DFT results

| compound | space group | system | method | remark | result | measured |
|---|---|---|---|---|---|---|
| half-Heusler HfRhSb | - | share: 10 | HSE06 with 10% exact exchange | - | HSE06 gap at a Fock exchange fraction of 10% 1.27 eV | - |
| ZrTa2ReOs2 intermetallic | P-3m1, no. 164 | - | r2SCAN | - | volume 16.5 Å^3/atom | - |
| Ba2CuO2Br | R-3m, no. 166 | - | PBE | - | E_f -2.07 eV/atom | - |
| Pr6Fe13Pd intermetallic | I4/mcm, no. 140 | - | r2SCAN | 4f moments left out | net spin moment 0.00 μB/atom | - |
| NaLi3Pt2Bi2 intermetallic | R3m, no. 160 | - | r2SCAN | - | E_f -0.50 eV/atom | - |
| Ca2SbTeI5 | C2/m | - | HSE06 | - | calculated VBM–CBM gap 1.88 eV | - |
| lithium zinc titanium oxide Li2ZnTiO4 | P2_1, no. 4 | - | PBEsol | - | net spin moment 0.00 μB/atom | - |
| Th3MnSb4N2 | P4/nmm, no. 129 | - | r2SCAN | - | net spin moment 0.00 μB/atom | - |
| Cs2Li3In3O7 | P31m | - | r2SCAN | - | mass per unit volume 5.84 g/cm3; cohesion energy 3.96 eV/atom | - |
| copper zinc gallium telluride CuZn2GaTe4 | I-4, no. 82 | - | r²SCAN+rVV10 | - | net spin moment 0.00 μB/atom | - |
| molybdenum sulfide MoS2 | Imm2, no. 44 | - | PBE | - | mass per unit volume 4.60 g/cm3; ΔE vs. competing phases 231 meV/atom; cohesion energy 4.80 eV/atom; electronic DOS g(EF) 0.21 per eV per atom | MoS2 (P63/mmc): cohesive energy 5.13 eV per atom (heats of formation); MoS2 (molybdenite, P63/mmc): density 4.9982 g/cm³ (299 K, X-ray diffraction) |
| lanthanum nickel platinum oxide La2NiPtO6 | R-3, no. 148 | - | r2SCAN | - | compression modulus 177 GPa | - |
| (P2I4)(NH3) | P1, no. 1 | - | r²SCAN+D4 | - | calculated VBM–CBM gap 2.24 eV | - |
| Th2BrCl7 | Imm2, no. 44 | - | HSE06 | - | calculated smallest direct band-gap energy Eg,dir 2.56 eV | - |
| NbMoBe4 intermetallic | P-3m1, no. 164 | - | r2SCAN | - | shear modulus 137 GPa; Young's modulus (Y) 328 GPa | - |
| hafnium nickel boride Hf3NiB2 | Amm2, no. 38 | - | PBE | - | volume 14.1 Å^3/atom | - |
| AcBiTe | Pnma | - | r2SCAN | - | mass per unit volume 8.66 g/cm3; ΔE vs. competing phases 39 meV/atom; cohesion energy 4.08 eV/atom | - |
| RbSrPt4 intermetallic | Cmmm, no. 65 | - | r2SCAN | - | E_f -0.51 eV/atom | - |
| VBr4 | P-43m | - | r²SCAN+U+rVV10 | - | mass per unit volume 3.67 g/cm3; ΔE vs. competing phases 78 meV/atom | - |
| cesium barium vanadium sulfide CsBaVS4 | P2_1/m, no. 11 | - | PBE | - | mass per unit volume 3.26 g/cm3; cohesion energy 4.33 eV/atom | - |
| BeAlBO4 | R3, no. 146 | - | HSE06 | - | E_f -2.83 eV/atom | - |
| TiMnFe2Co4 intermetallic | I4/mmm, no. 139 | - | r2SCAN | - | E_f -0.28 eV/atom | - |
| TmPtAl intermetallic | P-62m, no. 189 | - | PBE | - | E_f -1.15 eV/atom | - |
| thallium titanium fluoride TlTi2F7 | Cmmm, no. 65 | - | r2SCAN | - | max. atomic moment 0.72 Bohr magnetons; saturation magnetization 0.00 T; energy of the lowest non-ferromagnetic order relative to the ferromagnetic state -20 meV per magnetic atom | - |
| NbRh2Zn intermetallic | Fm-3m, no. 225 | - | r2SCAN | - | net spin moment 0.00 μB/atom | - |
| molybdenum chloride MoCl2 | C2/m, no. 12 | - | r²SCAN+U+rVV10 | - | volume 25.6 Å^3/atom | MoCl2 (Cmce): volume 24.79 Å³/atom (diffraction) |
| LaICl | C2/m, no. 12 | - | r2SCAN | - | E_f -2.03 eV/atom | - |
| vanadium chromium aluminum carbide V3CrAl2C2 | P3m1, no. 156 | non-spin-polarized | r2SCAN | - | calculated VBM–CBM gap 0.00 eV | - |
| K2Mg(CO3)2 | Cm, no. 8 | - | r2SCAN | - | calculated VBM–CBM gap 4.87 eV | - |
| CuFeSiO4 | I-4, no. 82 | - | r²SCAN+rVV10 | - | E_f -1.89 eV/atom | - |
| rubidium bismuth selenide RbBiSe2 | R-3m, no. 166 | - | r²SCAN+rVV10 | - | mass per unit volume 5.94 g/cm3; ΔE vs. competing phases -43 meV/atom; cohesion energy 3.11 eV/atom | - |
| NaSr3TaAs4 | C2 | - | PBE | - | E_f -0.86 eV/atom | - |